Calculated properties

rSCAN gives the tin cadmium sulfide SnCdS2 (#99) (remark: doubtful: it includes the strain energy of another functional's geometry) a ΔE_f of -0.33 eV per atom.
DFT-PBEsol gives ScTaPd6 intermetallic (#123) (+3% axial strain in the [001] direction) (remark: doubtful) a density of states within about 0.2 eV of the Fermi energy of 0.224 states/eV per atom.
PBE+D3(BJ) predicts that the lead tin oxide PbSnO2 (#99) (-2% axial strain in the [001] direction) has a mean ε_trans of 0.250 %.
DFT-PBE predicts that InGaPSb (#25) (ε_biax = -1.6% in the (001) plane) has an a-axis length of 4.186 Å, a lattice parameter b of 4.244 Å, a c of 6.215 Å, a D_calc of 5.073 g/cc, an average distance from each atom to its closest neighbor of 2.541 Å and a minimum first-shell coordination distance d_min of In of 2.593 Å.
DFT-PBEsol predicts that NiCu7 intermetallic (#225) (ε_biax = -1% in the (001) plane) has a density of states within about 0.2 eV of the Fermi energy of 0.322 states/eV per atom, an elastic strain energy of 1.226 meV atom⁻¹ and an average in-plane stress (σ_xx + σ_yy)/2 (tensile > 0) of -1.708 GPa.
PET-MAD-S 1.6 (machine-learned potential) gives Hg3Cd4SeTe6 (Cm) a ΔE_f of -0.44 eV per atom.
PBE+D3(BJ) predicts that the tin molybdenum selenide SnMo3Se8 (#44) has a ΔE_f of -0.41 eV per atom.
DFT-PBEsol gives In2AlAs3 (P-3m1) a cell volume per atom of 21.1 Å3/atom.
DFT-PBE predicts that the lithium tantalum niobium oxide Li2TaNbO6 (#148) (under +3% shear between [11-20] and [1-100]) has an elastic strain energy of 3.267 meV atom⁻¹ and a shear stress τ of 3.208 GPa.
DFT-HSE06 gives the barium zirconium titanium oxide Ba2ZrTiO6 (#99) a computed min. direct gap of 3.343 eV.
DFT-PBE gives Mg3SSeTe (Imm2) a bulk modulus of 44 GPa.
MACE-MPA-0 (machine-learned potential) predicts that beta-tungsten monoboride (#63) (+0.75% axial strain in the [001] direction) has a cell volume per atom of 10.5 Å3/atom. In experiments on unstrained WB (I41/amd), the volume is 10.27 Å³/atom (diffraction).
SevenNet-0 (machine-learned potential) gives SrAl2TiO6 (R32) (remark: without LO-TO splitting) a top zone-centre optical mode of 827 cm^-1.
PET-OMat-S+D3(BJ) (machine-learned potential) predicts that the tungsten molybdenum sulfide W3MoS8 (#44) (ε_biax = +2% in the (010) plane) has an elastic strain energy of 11.71 meV atom⁻¹ and an average in-plane stress (σ_xx + σ_yy)/2 (tensile > 0) of 5.137 GPa.
DFT-PBEsol gives the gallium aluminum nitride GaAl3N4 (#215) (under an applied pressure of 12 GPa) (remark: without LO-TO splitting) a top zone-centre optical mode of 749 cm^-1.
DFT (LDA) predicts that 1T-HfSe2 (P-3m1) has a cell volume per atom of 23.4 Å3/atom.
PBE+D3(BJ) predicts that MoSeTe (P-6m2) (remark: doubtful) has a CBM effective mass of 0.48 m_e.
WC gives the yttrium zirconium oxide Y2ZrO5 (#15) (remark: doubtful) an orientationally averaged effective hole mass (harmonic average) of 1.267 m_e.
TPSS gives Mn2SSe (P3m1) (remark: not the ground state) a computed band gap of 0.00 eV.
DFT-PBEsol predicts that AgCrSSe (#160) (+1.5% axial strain in the [0001] direction) has an a-axis length of 3.558 Å, a c of 20.67 Å, a D_calc of 5.955 g/cc, an average distance from each atom to its closest neighbor of 2.418 Å, a minimum first-shell coordination distance d_min of Ag of 2.398 Å and a distance from silver to the furthest atom in its first coordination sphere of 2.398 Å.
DFT-PBEsol gives the strontium titanium niobium oxide Sr2TiNbO6 (#123) a cell volume per atom of 12.4 Å3/atom.
DFT-PBE gives a sheet of WMoS2Se2 (+1.5% biaxial strain in its plane) an E_vac − E_VBM of 5.50 eV.
PET-MAD-S 1.6 (machine-learned potential) gives the silver potassium tantalum sulfide AgKTa2S6 (#65) (remark: without LO-TO splitting) a top zone-centre optical mode of 465 cm^-1.
PET-OMat-S (machine-learned potential) gives the tungsten molybdenum nitride WMo3N4 (#12) a bulk modulus of 347 GPa.